DFT results

r2SCAN meta-GGA gives the (001) surface of MgV4S8 (space group F-43m) (9.7 Å film) a maximum site-projected spin moment of 1.676 μB.

r²SCAN+rVV10 gives the (010) surface of CaMnF6 (space group C2/m) (11.4 Å film) (remark: doubtful: the result may have an error that comes from the set-up or the analysis) a maximum site-projected spin moment of 2.545 μB.

RS-DDH predicts that S substituting for N in Na5MoNO4 (space group Cmcm) (1 in 4) (remark: doubtful: differences from other cells or methods may come from unequal k-meshes, smearings or other settings) has a maximum site-projected spin moment of 0.531 μB.

r2SCAN meta-GGA predicts that L21 FeCo2Ga has a maximum site-projected spin moment of 2.962 μB.

HISS gives the (110) surface of LiBa2RuO6 (space group Fm-3m) (5.6 Å film) a maximum site-projected spin moment of 0.556 μB.

r2SCAN meta-GGA gives Na2ReI6 (space group P-31m, trigonal) (remark: not the ground state) a maximum site-projected spin moment of 2.520 μB.

r2SCAN meta-GGA predicts that Cs2PuO2Cl4 (space group C2/m, monoclinic) (remark: doubtful: the run may have ended in a false, metastable or unconverged electronic or spin state) has a maximum site-projected spin moment of 2.391 μB.

r²SCAN+rVV10 gives a chromium dopant on a boron site (CrB) in low-pressure Mg3BN3 (1-in-8 replacement) (remark: doubtful: the result may have an error that comes from the set-up or the analysis) a maximum site-projected spin moment of 2.222 μB.

HSE12s predicts that a (11-20)-oriented surface of RbCrVCl6 (space group P312, trigonal) (9.3 Å slab) (remark: doubtful: the result may owe much to the strain of another method's geometry) has a maximum site-projected spin moment of 3.475 μB.

r2SCAN meta-GGA gives a vanadium dopant on a niobium site in FeNbF6 (space group Fm-3m, cubic) (1-in-4 replacement) a maximum site-projected spin moment of 3.697 μB.

HSE06 hybrid DFT predicts that Co3CuN (space group Pm-3m) has a maximum site-projected spin moment of 1.861 μB.

r²SCAN+rVV10 gives an ultrathin sheet of rhombohedral CrCl3 (space group R-3, rhombohedral) (thickness 1 layer) a maximum site-projected spin moment of 2.956 μB.

GGA-PBEsol gives KMnCO3F (space group P-6c2) (remark: not the ground state) a maximum site-projected spin moment of 4.242 μB.

r2SCAN meta-GGA gives Ti substituting for Bi in Bi2S3O12 (space group C2/c) (1 in 4) (remark: doubtful: differences from other cells or methods may come from unequal k-meshes, smearings or other settings) a maximum site-projected spin moment of 0.801 μB.

HISS gives neutral oxygen in an interstitial position (O_i) in Mn5PtNi6 (space group Pmmm, orthorhombic) (24-site supercell) (remark: doubtful: the result may have an error that comes from the set-up or the analysis) a maximum site-projected spin moment of 4.026 μB.

GGA-PBEsol predicts that Rb2TlFeO4 (space group I-4, tetragonal) (remark: not the ground state) has a maximum site-projected spin moment of 3.715 μB.

HSE06 hybrid DFT gives a (11-20)-oriented surface of Ti6WO12 (space group R-3, rhombohedral) (9.0 Å slab) a maximum site-projected spin moment of 0.730 μB.

r²SCAN+rVV10 gives MoBr3 (space group Pmmn, orthorhombic) a maximum site-projected spin moment of 2.111 μB.

r2SCAN meta-GGA gives a ruthenium dopant on a niobium site (RuNb) (6-fold site) in hexagonal perovskite Ba5Nb4O15 (1-in-4 replacement) (remark: doubtful) a maximum site-projected spin moment of 1.682 μB.

r2SCAN meta-GGA predicts that a film, in (100) orientation, of Zn2Ge3O8 (around 10 Å in thickness, indices relative to the ordered structure's axes, outermost Zn exchanged for Cu) has a maximum site-projected spin moment of 0.662 μB.

r2SCAN meta-GGA predicts that a film, in (110) orientation, of Mg2Sc2MnS6 (around 10 Å in thickness, indices relative to the ordered structure's axes, outermost S exchanged for Se) has a maximum site-projected spin moment of 4.399 μB.

r2SCAN meta-GGA gives Te substituting for Sb in KBaSb (space group F-43m) (1 in 8) (remark: doubtful) a maximum site-projected spin moment of 0.000 μB.

DFT-LDA predicts that BaFe2P2O8 (space group R-3, rhombohedral) has a maximum site-projected spin moment of 3.572 μB. Experimentally, BaFe2P2O8 (R-3) has an ordered moment of 5 μB (for Fe, powder neutron diffraction).

HISS predicts that a (10-11)-oriented surface of CoAs2O6 (space group P-31m, trigonal) (12.1 Å slab) (remark: not the ground state) has a maximum site-projected spin moment of 2.759 μB.